Simulation summary

With PBEsol+U, we obtain for Ni2HfTiO6 in R3 a net moment of 0.4 μB per atom. With GGA-PBE, we obtain for the (110) surface of B2 CoFe in Pm-3m (10.1 Å film) a net moment of 2.3 μB per atom. Calculations on the Cs₂IrCl₆(111) surface in Fm3̄m (11.7 Å thick film) with GGA-PBE yield a net moment of 0.1 μB per atom. Calculations on Ba₂ZrMnO₆ in P4/mmm with HSE (remark: not the ground state) yield a net moment of 0.3 μB per atom. With GGA-PBE, we obtain for the (11-20) surface of MnCoS2 in R-3m (5.3 Å film) a net moment of 1.2 μB per atom. Calculations on PdCo₃ in P6̄m2 with GGA-PBEsol yield a net moment of 1.3 μB per atom. Calculations on the L10 MnGa(110) surface (15.3 Å thick film) with r²SCAN yield a net moment of 1.5 μB per atom. With optB88-vdW, we obtain for NiCu in Pm3̄m a net moment of 0.1 μB per atom. In experiments on NiFe (alloy, Fm-3m), the saturation moment per atom is 1.64 μB (magnetic induction). With vdW-DF-cx, we obtain for NiFe in P6̄m2 a net moment of 1.6 μB per atom. Calculations on Li₂MnFeAs₂O₈ in Pmc2₁ with PBE+U (remark: not the ground state) yield a net moment of 0.6 μB per atom. Calculations on a (111) film of NiAg₃ (thickness ~9 Å, Pt replacing the outermost Ag atoms) with r²SCAN yield a net moment of 0.3 μB per atom. With LDA, we obtain for the (101) surface of CsMn2P2 in I4/mmm (7.4 Å film) a net moment of 1.0 μB per atom. Calculations on a (111) film of NiTi₂ (thickness ~10 Å, Ta replacing the outermost Ti atoms) with WC yield a net moment of 0.1 μB per atom. With GGA-PBE, we obtain for NiPd in R3̄m a net moment of 0.5 μB per atom. Calculations on the (001) surface of CoCu2 in I4/mmm (22.0 Å film) with GGA-PBEsol yield a net moment of 0.5 μB per atom. With GGA-PBEsol, we obtain for the BaCuF₄(010) surface in Cmc2₁ (14.3 Å thick film) a net moment of 0.2 μB per atom. Calculations on NbMn₂Al in Fm3̄m with GGA-PBE yield a net moment of 0.5 μB per atom. Calculations on the FeCo₂(001) surface in Cmcm (8.1 Å thick film) with vdW-DF-cx yield a net moment of 1.9 μB per atom. Calculations on a (110) film of HfCo (thickness ~9 Å, Ga replacing the outermost Hf atoms) with GGA-PBEsol yield a net moment of 0.3 μB per atom. Calculations on the (110) surface of CrRuCuIn in P4mm (4.5 Å film) with GGA-PBEsol (remark: not the ground state; doubtful) yield a net moment of 0.5 μB per atom. Calculations on the CoCu(101̄0) surface in P6₃/mmc (6.4 Å thick film) with RPBE yield a net moment of 0.8 μB per atom. Calculations on the bcc Fe(001) surface in Im3̄m (8.5 Å thick film) with GGA-PBE yield a net moment of 2.6 μB per atom. Calculations on SmPtSi₃ in Fmm2 with GGA-PBE (remark: doubtful: the pseudopotential, basis or grid may have caused an error) yield a net moment of 1.1 μB per atom. Calculations on the (11-20) surface of PdNi2 in P-3m1 (5.2 Å film) with GGA-PBEsol yield a net moment of 0.6 μB per atom.